First-principles data

- Ga4PAs3 (space group P3m1), substitutional indium impurity at the gallium site (In_Ga) (site 3 of 4), 1 of 16 replaced: HSE06@PBE theoretical widest gap near the Fermi level 1.013 eV, theoretical gap between filled and empty levels 1.013 eV; vs lab value: Ga4PAs3 (alloy, F-43m): band gap 1.72 eV (film, photoluminescence)
- WMoS2Te2 (space group P3m1), substitutional chlorine impurity at the sulfur site (Cl_S) (site 4 of 4), 25% Cl substitution: PW91 theoretical gap between filled and empty levels 0.000 eV
- TaSiC2 (space group R3m): PBE (remark: doubtful: it includes the strain energy of another functional's geometry) energy of formation 0.06 eV/atom
- Mo3WSi8 (space group Immm), (010) surface, 3.9 Å film: PBEsol density of states within about 0.2 eV of the Fermi level 1.096 states/eV per atom
- HgZn7Se7S (space group Pm): PBE hole mass (harmonic mean over directions) 0.243 m_e, energy of mixing from HgZn7S8 and HgZn7Se8 in the Pm structure 2.982 meV/atom
- theta-Al2Cu, substitutional cadmium impurity at the aluminum site (Cd_Al), 1 of 16 replaced: PBE substitution energy 0.65 eV
- MgZnO2 (space group P3m1), neutral oxygen monovacancy (V_O) (next to 4 Mg), 32-atom cell, μ_i = μ_i(pure element): SevenNet-0+D3(BJ) (machine-learned potential) defect formation energy 6.74 eV
- CuO (space group P42/mmc), (101) surface, film thickness 7.7 Å: PBE surface energy 0.60 J/m2